Task: estimate the DFT (r2SCAN) result for IrCu₂Zn₂ (space group C2/c).
Answer: volume 12.8 Å³ per atom

Q: What does DFT (r2SCAN) give for Sc₂RuB₆ (space group Pbam)?
A: The volume is 9.5 Å³ per atom.

Q: What does DFT (r2SCAN) give for Mg₃CoRh₂Sn₃ (space group P6̄2m)?
A: The volume is 17.5 Å³ per atom.

Q: What does r2SCAN+rVV10 give for Cs2FeTiS4 (space group Fddd)?
A: The volume is 30.0 Å³ per atom.

Task: estimate the DFT (r2SCAN) result for Hf₅AuZn₄ (space group P4/mmm).
Answer: volume 18.0 Å³ per atom

Q: What does DFT (r2SCAN) give for MgMnIr₄Ga₂ (space group P4/mmm)?
A: The volume is 13.9 Å³ per atom.

Q: What does r2SCAN+U give for Mn₃O₂F₄ (space group C2/m)?
A: The volume is 11.7 Å³ per atom.

In the lab, K4CrO4(NO3)2 (P21/c) shows a volume of 15.70 Å³/atom (293 K, diffraction).
Q: What does DFT (r2SCAN) give for K4CrO4(NO3)2 (space group P21/c)?
A: The volume is 15.4 Å³ per atom.

Q: What does DFT (r2SCAN) give for Sc₉ZrAl₂ (space group P4/mmm)?
A: The volume is 22.7 Å³ per atom.

Task: estimate the r2SCAN+U result for CeVF₆ (space group C2/m).
Answer: volume 18.1 Å³ per atom

Q: What does DFT (r2SCAN) give for Co₃InSnS₂ (space group R3̄m)?
A: The volume is 15.4 Å³ per atom.

Q: What does DFT (r2SCAN) give for NiPdZn4 (space group C2/m)?
A: The volume is 13.1 Å³ per atom.

Task: estimate the DFT (r2SCAN) result for Ca₇H₁₂At₂ (space group P6̄).
Answer: volume 15.1 Å³ per atom

Task: estimate the DFT (r2SCAN) result for YIrGa₃ (space group Pm3̄m).
Answer: volume 17.4 Å³ per atom

Q: What does DFT (r2SCAN) give for ordered Hf₀.₅Zr₀.₅Cu₃ (space group Pmm2)?
A: The volume is 14.0 Å³ per atom.

Task: estimate the DFT (r2SCAN) result for La₂Sn₃ (space group P1̄).
Answer: volume 30.2 Å³ per atom